Computed values

Formula, Symmetry, Theory, Result, experimental value
NbGaBa₂N₄, Cmc2₁, HSE06, calculated direct band gap 3.20 eV; crystallographic density Dx 5.71 g/cm3, -
CdAg₂GeS₄, Pmn2₁, r2SCANh, calculated direct band gap 1.74 eV; calculated band gap with SOC 1.73 eV; crystallographic density Dx 4.78 g/cm3; energy above the convex hull of competing phases -11 meV atom⁻¹, "density 4.8334 g/cm³ (orthorhombic, Pmn2_1, X-ray density); CdAg2GeS4 (orthorhombic, Pna2_1, Pna21): band gap 2.32 eV; CdAg2GeS4 (Pna21): band gap 2.32 eV (UV/vis/NIR diffuse reflectance)"
Sn₂Cs₂O₃, I2₁3, HSE06, calculated direct band gap 2.15 eV, -
BiNaTeO₆, P312, HSE06, calculated direct band gap 3.13 eV; calculated band gap with SOC 2.94 eV, -
SiTe2O8, P21, HSE06, calculated direct band gap 3.26 eV, -
C₂F₆ (Freon 116), R-3, HSE06, calculated direct band gap 11.87 eV, -
SrSbO₃, P2₁/c, r²SCAN, calculated direct band gap 2.24 eV, -
ScCsIBr₃, P2₁/c, HSE06, calculated direct band gap 4.18 eV; calculated band gap with SOC 4.00 eV; crystallographic density Dx 3.43 g/cm3; energy above the convex hull of competing phases 21 meV atom⁻¹, -
CdAs4, P41212, HSE06, calculated direct band gap 0.93 eV, -
CdGd₂O₄, Fd-3m, HSE06, calculated direct band gap 3.77 eV; calculated band gap with SOC 3.74 eV, -
SnIn₈Tl₄Si₂Te₁₉, C2, HSE06, calculated direct band gap 1.36 eV, -
Hf₃TeS₅, P31m, r2SCAN+rVV10, calculated direct band gap 1.52 eV, -